crystal, symmetry, functional, volume [Å^3/atom], experiment
2H-WS2, -, rVV10, 18.6, volume = 17.68 Å³/atom (diffraction)
rhombohedral Ag2Cu5, R-3m, DFT (r2SCAN), 13.3, -
monoclinic Zr3NbFe4P4, Pm, mBEEF, 13.3, -
Mg2CdSe2Te, Cmc21, hybrid DFT (HSE06), 29.2, -
tetragonal CaPdCuGa2, I-4m2, DFT-PBEsol, 18.2, -
cubic ZnS, -, DFT-PBEsol, 19.3, volume = 19.09 Å³/atom (diffraction)
tetragonal Y2CoAg, P4/mmm, MACE-MPA-0 (machine-learned potential), 21.8, -
TiAlN2, R-3m, MACE-MPA-0 (machine-learned potential), 9.1, -
Sc2HfIr3, P4/mmm, DFT-PBEsol, 16.6, -
tetragonal Cs2AlHF4, P4/mmm, SevenNet-l3i5 (machine-learned potential), 21.7, -
BaAuIn2Ge, I4mm, PET-OMAD-S (machine-learned potential), 25.1, -
BaCd2, Imma, DFT (r2SCAN), 31.8, -
orthorhombic YFeO3, Pnma, MACE-MPA-0 (machine-learned potential), 11.8, volume = 11.19 Å³/atom (diffraction)
tetragonal RhPt2CuNi4, I4/mmm, MACE-MPA-0 (machine-learned potential), 12.8, -
hexagonal V4GaGeC2, P-6m2, DFT (r2SCAN), 11.8, -
ScRuIn, P-62m, PET-MAD-S 1.6 (machine-learned potential), 18.8, -
orthorhombic La3B4, Immm, PET-OMAD-S (machine-learned potential), 19.3, -
hexagonal CaPtO3, P6322, hybrid DFT (HSE06), 13.8, CaPtO3 (Cmcm): volume = 11.40 Å³/atom (diffraction)
monoclinic Sr2V2O7, C2/m, DFT-PBEsol, 16.2, Sr2V2O7 (P41): volume = 14.50 Å³/atom (diffraction)
monoclinic Bi5SbTe4S5, Cm, rev-vdW-DF2, 29.8, -
ZrW2O8, P-3m1, r2SCAN+D3(BJ), 16.0, ZrW2O8 (P213): volume = 17.44 Å³/atom (diffraction)
trigonal La6AuAg2, P-3m1, DFT-PBEsol, 28.8, -
tetragonal Zr5Ru4Ni, P4/mmm, PET-OMat-S (machine-learned potential), 17.3, -
monoclinic Cd2Zn3Se2Te3, Cm, PET-MAD-S 1.6+D3(BJ) (machine-learned potential), 28.1, -
monoclinic Bi2Sb2SeTe5, P2/m, DFT (LDA), 30.6, -
tetragonal KLiCrO4, I-4, hybrid DFT (HSE06), 17.6, KLiCrO4 (Pna21): volume = 15.01 Å³/atom (diffraction)
CaTcF6, Fm-3m, DFT (LDA), 17.3, -
tetragonal FeNi6, I4/mmm, MACE-MPA-0 (machine-learned potential), 11.1, -
orthorhombic BaSrAu2Sn2, Imm2, PET-MAD-S 1.6 (machine-learned potential), 30.3, -
monoclinic Au, C2/m, EAM (force field), 17.0, "Au (Fm-3m): volume = 16.88 Å³/atom (293 K, diffraction)"
tetragonal Ta2TiNb12, I4/m, r2SCAN+SOC, 17.9, -
hexagonal PbGe5Se6, P-62m, DFT (r2SCAN), 23.9, -